PBEsol gives P2 V1 W1 in P63/mmc, #194 a net moment of 0.00 μB/atom.
r2SCAN gives Au2 Be2 Pb1 in I4/mmm, #139 a calculated band gap of 0.00 eV.
vdW-DF-cx gives S2 Sn1 Sr1 in Pm, #6 an energy of formation of -1.39 eV/atom.
HSE06+D3 predicts that SnSe in Pnma has a calculated least direct gap of 0.87 eV, a density of 6.54 g/cm³ and an energy above competing phases of -119 meV/atom. Measurements on it find a smallest direct gap of 1.05 eV (orthorhombic layered Pmcn, 300 K, polarised white-light reflection/transmission) and a density of 6.18 g/cm³ (orthorhombic distorted rock salt, 300 K).
r²SCAN+U gives Co1 Ni3 O4 in I4/mmm, #139 a density of 6.69 g/cm³ and an energy above competing phases of 5 meV/atom.
r2SCAN predicts that Ge1 Li2 Ni1 in F-43m, #216 has a net moment of 0.00 μB/atom.
an optimally tuned hybrid with spin-orbit coupling predicts that YBiAl2Se6 in Pm has a calculated band gap of 1.92 eV.
PBEsol, harmonic gives KAgTe in P4/nmm (element: Ag) a frequency of the lowest optical phonon at the zone's centre by PBEsol (negative if imaginary) of 16 cm⁻¹, a highest phonon at Γ without the LO shift by PBEsol of 134 cm⁻¹, a lowest phonon among the waves that double the cell (negative if imaginary) by PBEsol of -11 cm⁻¹, a most imaginary phonon (negative, or 0 if there is none) by PBEsol of -11 cm⁻¹ and a top of the phonon spectrum by PBEsol of 144 cm⁻¹.
PBEsol gives Ba1 In2 La1 in Cmmm, #65 a logarithmic mean energy of the phonons that couple of 7.5 meV, a London penetration depth without defects of 95 nm, a coherence length without defects of 250 nm, a spread of the superconducting gap over the Fermi surface of 40 % and a product of λ and the phonons' mean square energy of 46 meV².
the Wannier-Mott model (on r²SCAN's masses and permittivity) gives Br2 F2 Hg1 Pb2 in I4/mmm, #139 a radius of the exciton by the Wannier-Mott model of 4.8 Å and a binding energy of the exciton by the Wannier-Mott model of 0.286 eV.
BEEF-vdW predicts that N1 S1 Sc2 in P63/mmc, #194 (compare: mixture) has a formation energy in BEEF-vdW of -1.865 eV per atom, a spread of the formation energy over BEEF-vdW's ensemble of 0.210 eV per atom, a spread of the energy above the mixture of its competing phases of 10 meV per atom and a share of the ensemble in which it lies below the mixture of its competing phases of 2 %.
LDA gives B5 Be1 Lu1 Y2 in Amm2, #38 (compare: mixture) a calculated band gap in LDA of 0.00 eV.
r2SCAN predicts that Ba1 Bi1 Cu1 S3 in P21/m, #11 has a density of 5.53 g/cm³, an energy above competing phases of 9 meV/atom and a cohesive energy of 3.93 eV/atom.
r2SCAN gives Bi1 Ru1 Te1 in P21/c, #14 a net moment of 0.00 μB/atom.
r2SCAN predicts that barium calcium fluoroborate in P-62m, #189 has an electronic permittivity by r2SCAN of 2.82.
r2SCAN gives Bi1 Li1 S2 in R-3m, #166 a net moment of 0.00 μB/atom.
r²SCAN+rVV10 gives magnesium boronitride in P4/mmm, #123 a density of 2.82 g/cm³, an energy above competing phases of 61 meV/atom and a cohesive energy of 4.76 eV/atom. When Mg3BN3 (tetragonal, high-pressure phase) is measured, the density is 2.8 g/cm³ (calculated from lattice parameters).
PBE predicts that Be1 Nb1 Zn1 in Imma, #74 has a net moment of 0.00 μB/atom.
r²SCAN+rVV10 predicts that Al2 Na1 Se4 Tl1 in I422, #97 (remark: without LO-TO splitting) has a top optical phonon of 409 cm-1.
r2SCAN gives Dy1 O6 Pb2 Ta1 in R3, #146 a volume of 14.7 Å³/atom.
HSE06 gives Ge1 Rb1 S5 Ta1 in P-1, #2 a calculated least direct gap of 1.65 eV and a calculated band gap with spin-orbit coupling of 1.63 eV. As measured, Ge1 Rb1 S5 Ta1 (P-1) has a band gap of 1.92 eV (triclinic).
r2SCAN gives La1 O1 P1 Zn1 in R-3m, #166 an electronic permittivity by r2SCAN of 7.87.
r²SCAN+rVV10 predicts that H2 Li2 Na1 P1 in Pmc21, #26 has a net moment of 0.00 μB/atom.
r2SCAN gives MgBeC in P4/nmm an electronic permittivity of 7.89, a lowest optical vibration at Γ of 298 cm⁻¹, a highest vibration at Γ, with the longitudinal shift of 819 cm⁻¹ and a polar coupling factor 1/ε∞ − 1/ε0 of 0.0804.
r2SCAN gives Mo1 P4 V3 in P-6m2, #187 a density of 5.61 g/cm³, an energy above competing phases of 27 meV/atom, a cohesive energy of 4.99 eV/atom and a states at Fermi level of 0.46 per eV per atom.
r2SCAN predicts that m-Ni4B3 has a spin polarisation of the current, negative for the minority spin of 0.0 %, a lowest plasma frequency of any direction of 2.70 eV, a highest plasma frequency of any direction of 3.26 eV, a resistivity times mean free path of 16.5 10⁻¹⁶ Ω m², a resistivity times mean free path, along the best axis of 14.8 10⁻¹⁶ Ω m² and a resistivity times mean free path, along the worst axis of 19.4 10⁻¹⁶ Ω m².
HSE06 predicts that GaGeSiP in R3m has a calculated band gap of 1.44 eV.
HSE06 gives calcium dioxide in C2/c, #15 a volume of 12.7 Å³/atom.
r2SCAN gives Ac3 Ir1 in R-3m, #166 a volume of 40.8 Å³/atom.
r2SCAN gives H3 Rh1 Sr1 in Pm-3m, #221 a volume of 10.6 Å³/atom.
HSE06 gives O6 Se2 Ti1 in Pa-3, #205 a volume of 15.1 Å³/atom. Experiment gives O6 Se2 Ti1 (P21/c) a volume of 13.75 Å³/atom (diffraction).
PBEsol gives Al1 K1 Si1 in P4/nmm, #129 a phonon-limited resistivity at 300 K of 69.7 μΩ cm.